Q: What does Stillinger-Weber (force field) give for ordered Hg₀.₂Zn₀.₈Se₀.₈Te₀.₂ (space group Imm2, No. 44)?
A: The volume is 25 Å³/atom.

Q: What does PET-OMat-S (machine-learned potential) give for zircon-type TmVO₄ (-1% axial strain in the [110] direction)?
A: The volume is 13 Å³/atom.
In experiments on unstrained TmVO4 (I41/amd), the volume is 12.66 Å³/atom (diffraction).

Task: estimate the DFT-PBE result for cubic BaSnO₃ (under biaxial strain of +1.2% in the (110) plane).
Answer: volume 15 Å³/atom
In the lab, unstrained BaSnO3 (Pm-3m) shows a volume of 13.87 Å³/atom (diffraction).

Q: What does SevenNet-0 (machine-learned potential) give for zircon ThGeO₄ (-2% axial strain in the [100] direction)?
A: The volume is 15 Å³/atom.
Experiment gives unstrained ThGeO4 (I41/amd) a volume of 14.24 Å³/atom (diffraction).

Q: What does PET-OMAD-S (machine-learned potential) give for ordered Hf₁.₅Zr₁.₅N₂ (space group C2/m, No. 12) (-3% axial strain in the [001] direction)?
A: The volume is 14 Å³/atom.

Task: estimate the DFT-PBE result for brookite TiO₂ (space group Pbca, No. 61) (under biaxial strain of -0.8% in the (010) plane).
Answer: volume 11 Å³/atom
Experiment gives unstrained TiO2 (Pbca) a volume of 10.72 Å³/atom (diffraction).

Task: estimate the DFT-PBEsol result for MoB₂ (space group P6₃/mmc, No. 194) (+1.5% axial strain in the [11̄00] direction).
Answer: volume 9 Å³/atom
Measurements on unstrained MoB2 (P6/mmm) find a volume of 8.27 Å³/atom (diffraction).

Q: What does DFT-r2SCAN give for LaHfNO2 (space group Pmma)?
A: The volume is 14 Å³/atom.

Task: estimate the DFT-PBEsol result for ZnGeSi2N4 (space group I-4).
Answer: volume 11 Å³/atom

Q: What does DFT-r2SCAN give for Si₄CSn₃ (space group Pm, No. 6) (+0.8% axial strain in the [100] direction)?
A: The volume is 22 Å³/atom.

Q: What does SevenNet-0 (machine-learned potential) give for LaAlO₃ (space group Imma, No. 74)?
A: The volume is 11 Å³/atom.
In the lab, LaAlO3 (Pm-3m) shows a volume of 11.11 Å³/atom (diffraction).

Task: estimate the DFT-PBE result for NaCl-type ScSb.
Answer: volume 25 Å³/atom
Experimentally, it has a volume of 25.14 Å³/atom (diffraction).

Task: estimate the DFT-PBEsol result for Ge₂BiSb₃Te₈ (space group Cm, No. 8).
Answer: volume 29 Å³/atom

Task: estimate the DFT-PBEsol result for WMoC (space group P3m1) (-4.5% uniaxial strain along [1-100]).
Answer: volume 12 Å³/atom

Task: estimate the SevenNet-0 (machine-learned potential) result for ordered Sn₀.₅Si₀.₅O₂ (space group Cmmm, No. 65) (at p = 6 GPa).
Answer: volume 10 Å³/atom

Q: What does DFT-PBE give for NaCl-type HfC?
A: The volume is 13 Å³/atom.

Task: estimate the DFT-PBE result for Hf4PtZn (space group C2/m).
Answer: volume 20 Å³/atom

Q: What does revPBE give for D03 Fe₃Ga (ISPIN = 1)?
A: The volume is 12 Å³/atom.
In experiments on Fe3Ga (Pm-3m), the volume is 12.67 Å³/atom (diffraction).

Q: What does PET-OMAD-S (machine-learned potential) give for α-Al?
A: The volume is 16 Å³/atom.
As measured, it has a volume of 16.60 Å³/atom (diffraction).

Q: What does PBE+D3(BJ) give for ZrCl₄ (space group P2/c, No. 13) (under biaxial strain of -3.6% in the (001) plane)?
A: The volume is 26 Å³/atom.
In the lab, unstrained ZrCl4 (P2/c) shows a volume of 27.82 Å³/atom (diffraction).

Q: What does CHGNet 0.3.0 (machine-learned potential) give for rutile HfO₂ (space group P4₂/mnm, No. 136) (+3% axial strain in the [110] direction)?
A: The volume is 13 Å³/atom.
Experiment gives unstrained HfO2 (P21/c) a volume of 11.53 Å³/atom (diffraction).

Q: What does DFT-PBEsol give for ordered W₀.₅Mo₀.₅Co₃ (space group P4/mmm, No. 123)?
A: The volume is 11 Å³/atom.

Q: What does DFT-PBE give for Sn₃Ge₄Te₇ (space group C2/m, No. 12) (under biaxial strain of -3% in the (010) plane)?
A: The volume is 28 Å³/atom.

Q: What does DFT-PBEsol give for bcc Fe (space group Im3̄m, No. 229)?
A: The volume is 11 Å³/atom.
Experiment gives it a volume of 11.64 Å³/atom (10 K, diffraction).